First-principles data

Formula  Space group  System  Theory  Remark  Result  experimental value
Sn₂Ge₃Si₇  P3m1, #156  -  PBEsol  -  formation enthalpy 0.1 eV/atom  -
ScBSO₂  Cc, #9  -  PBE  doubtful  harmonic average of the effective mass of holes over crystal directions 1.892 m0  -
α-PbO2-type GeO₂  -  -  PBEsol  -  lattice parameter a 4.321 Å; b lattice parameter 5.340 Å; unit-cell edge length c 4.786 Å  -
Ti₃NbO₈  P2/m, #10  neutral vacant O site (site 1 of 4), 24-site supercell, all Δμ = 0 relative to the elemental phases  PBE  -  defect formation enthalpy ΔHf 5.2 eV  -
ilmenite FeTiO₃  -  -  r2SCAN  -  largest local magnetic moment (spin contribution) 3.507 Bohr magnetons  ordered moment 4 μB (for Fe, approximate, neutron diffraction)
ordered Hf₀.₇₅Zr₀.₂₅Se₂  P-3m1, #164  Se-site Cl (site 3 of 4), on 1 of 24 sublattice sites  PBE+D3(BJ)  -  substitutional energy -0.5 eV  -
Mo₂TiSiC₄  P3m1, #156  Mo-site Ta (site 4 of 4), x_Ta = 25%  optB86b-vdW  -  D(E) averaged from about 0.4 eV below to about 0.4 eV above EF 0.491 states/eV per atom  -
WTiO4  I-4m2  (100) surface, 5.8 Å film  WC  -  E_vac − EF 4.0 eV  -
Ge₂SiC  Cm, #8  (010) slab, 7.9 Å slab  r2SCAN  doubtful: it includes the strain energy of another functional's geometry  specific surface energy 1.1 J m⁻²  -
HfSiO₄  I4₁/amd, #141  Si-site Sb, on 1 of 8 sublattice sites  LDA  -  net μ_spin per cell 1 Bohr magnetons; largest local magnetic moment (spin contribution) 0.264 Bohr magnetons  -
SrB₄S₇  Pmn2₁, #31  -  HSE06  -  theoretical largest eigenvalue gap in the neighborhood of the Fermi level 3.744 eV; theoretical E_gap (HOMO-LUMO) 3.744 eV  -
ordered Si₀.₅Ge₀.₅  Cm, #8  Ge-site Bi (site 5 of 5), on 1 of 15 sublattice sites  PBEsol  -  substitutional energy 1.5 eV  -
PbSn2O3  P21/m  sheet, 1 layer  rev-vdW-DF2  -  average nearest-neighbor distance 2.214 Å; thickness d from the bottommost to the topmost atom 2.491 Å; lattice parameter a 4.057 Å; b lattice parameter 11.03 Å  -
TiO₂  -  (101) thin film, approximately 10 Å thick, with S on the outermost O sites  PBE  -  ionisation energy 7.2 eV  -
ordered GaTe₀.₂₅Se₀.₇₅  Cm, #8  -  r²SCAN+D3(BJ)  -  harmonic average of the effective mass of holes over crystal directions 0.299 m0  -
FeB-type TiSi  Pnma, #62  (010) slab, 9.1 Å slab  r2SCAN  -  specific surface energy 2.0 J m⁻²  -
SrCaF4  P4/mmm  (101) surface, 9.7 Å film  PBE+D3(BJ)  -  ionisation energy 7.9 eV  -
Fe  Fm-3m, #225  -  vdW-DF-cx  doubtful  volume per atom 10 Å³ per atom  volume 11.58 Å³/atom (diffraction)
Ni₂Co₃Y  Cmmm, #65  -  r2SCAN  -  D(E) averaged from about 0.4 eV below to about 0.4 eV above EF 0.898 states/eV per atom; spin polarisation in the vicinity of the Fermi level -67.63 %; largest local magnetic moment (spin contribution) 1.742 Bohr magnetons  -
Hf₂SrBaO₆  P4/mmm, #123  -  MACE-MPA-0+D3(BJ) (machine-learned potential)  -  volume per atom 14 Å³ per atom  -
NiCoHfSi₂  I-4m2, #119  (100) slab, 3.7 Å slab  LDA  -  D(E) averaged from about 0.2 eV below to about 0.2 eV above EF 0.616 states/eV per atom  -
Ga₄Mn  Im-3m, #229  neutral Mn on the Ga site, gallium-rich, 30 atoms/cell  PBEsol  -  defect formation enthalpy ΔHf 2.4 eV  -
MoW₅  Cmmm, #65  (010) slab, 4.5 Å slab  r2SCAN  -  theoretical energy gap 0.0 eV  -
Zr₂HgCdS₆  R32, #155  -  SCAN  -  conduction-band effective mass 0.43 m0  -
Co  -  (0001) film, about 12 Å thick  PBE  -  D(E) averaged from about 0.2 eV below to about 0.2 eV above EF 0.867 states/eV per atom; spin polarisation in the vicinity of the Fermi level -65.09 %; largest local magnetic moment (spin contribution) 1.732 Bohr magnetons  -
ordered Ga₀.₅Al₀.₅Sb  R3m, #160  (11-20) slab, 11.0 Å slab  PBE  -  specific surface energy 0.5 J m⁻²  -
Au4As5P  Cm  -  PET-OMat-S (machine-learned potential)  -  VRH shear modulus G 20.13 GPa; modulus of elasticity (Hill average) 54.62 GPa; max. Γ phonon freq. (computed cell) 310.8 cm⁻¹; mixing energy relative to Au₂P₃ and Au₂As₃ in the C2/m structure 32.39 meV/atom; Poisson's ratio from the Hill-averaged bulk and shear moduli 0.357; longitudinal sound speed in the polycrystalline material 3.216 km s⁻¹  -
wurtzite-derived ZnSiN₂  -  -  PET-MAD-S 1.6 (machine-learned potential)  -  volume per atom 10 Å³ per atom  -
Na₂BaS₂  P-3m1, #164  (11-20) slab, 11.4 Å slab  r2SCAN  -  ionisation energy 4.5 eV  -
Al₂In₃P₄As  Cm, #8  neutral vacant Al site (site 1 of 2), 30-site supercell, all Δμ = 0 relative to the elemental phases  revPBE+D3  doubtful: it includes the strain energy of another functional's geometry  defect formation enthalpy ΔHf 3.4 eV  -
L21 AlFeCo₂  -  (110) slab, 4.0 Å slab  PET-OMat-S (machine-learned potential)  -  specific surface energy 2.2 J m⁻²  -
In₃As₂Sb  I-4m2, #119  Sb-site Sn, on 1 of 5 sublattice sites  PBEsol  -  substitutional energy 0.8 eV  -